Computed values

formula	symmetry	measured	method	formation energy per atom [eV atom⁻¹]
AgSb₂Y	P4/nmm	-	optB86b-vdW	-0.65
BaSeO3	P21/m	formation enthalpy -1041 kJ/mol	r²SCAN+rVV10	-2.12
MnSi₂Th	Cmcm	-	r²SCAN	-0.63
SSeTa₄	P4mm	-	r²SCAN+rVV10	-0.61
BeCsSbSe₃	P2₁/c	-	r²SCAN+rVV10	-0.85
BiNbO₆Ti	Pna2₁	-	HSEsol	-2.56
Ga₅Mg₂	I4/mmm	formation enthalpy -69.3 kJ/mol (referred to solid Mg and solid Ga)	r²SCAN	-0.14
rhombohedral double perovskite lanthanum nickel manganite	-	-	r²SCAN	-2.84
AsLaO₃	P2₁/m	-	r²SCAN	-2.67
Be₃Se₄Zn	R3m	-	HSE	-0.88
Cs₂HfS₃	Cmcm	-	r²SCAN+rVV10	-1.78
Cl₂CsKO₈	R3̄m	-	r²SCAN	-0.74
copper(II) bromide (CuBr₂)	C2/m	formation enthalpy -33.8 kcal/mol (298 K)	r²SCAN+rVV10	-0.42
NaLaSiO4	Pnma	-	r²SCAN	-3.16
Ca₂N₃P	Cmce	-	r²SCAN+U+rVV10	-1.40
CuIn₂Se₄	I4̄	-	r²SCAN	-0.51
lead diselenide (PbSe₂)	P6₃mc	-	optB86b-vdW	-0.09
AuRbS₃	C2/c	-	r²SCANh	-0.56
CeOs₂Si₂	I4/mmm	-	r²SCAN	-0.78
OPbTi₃	Cmcm	-	r²SCAN	-1.16
IrNiScSi₃	I4/mmm	-	r²SCAN	-0.70
grattarolaite (Fe3O3(PO4))	R3m	-	r²SCAN	-1.92
scandium oxyfluoride (ScOF)	P4/mmm	-	r²SCAN+rVV10	-3.95
Pb2TiO(AsO4)2	P21/c	-	HSE	-1.71
Al₄GaSb₅	Imm2	-	r²SCAN+rVV10	-0.23
Ga₄GeSb₂Se	I4̄2m	-	r²SCAN	-0.27
dimolybdenum carbide (Mo₂C)	P3̄1m	Mo2C (β, hexagonal, P63/mmc): formation enthalpy -46 kJ/mol (298 K)	r²SCAN	-0.11
VZn₂	Cmmm	-	r²SCAN+rVV10	-0.12
O₁₂RaSr₃Zr₄	P4/mmm	-	r²SCANh	-3.56
Ga₂GeO₄	Ama2	-	r²SCAN	-1.76
MgNi₆Sc₁₂	Im3̄	-	r²SCAN	-0.27
La2CoO4	P42/ncm	-	r²SCAN+U	-3.03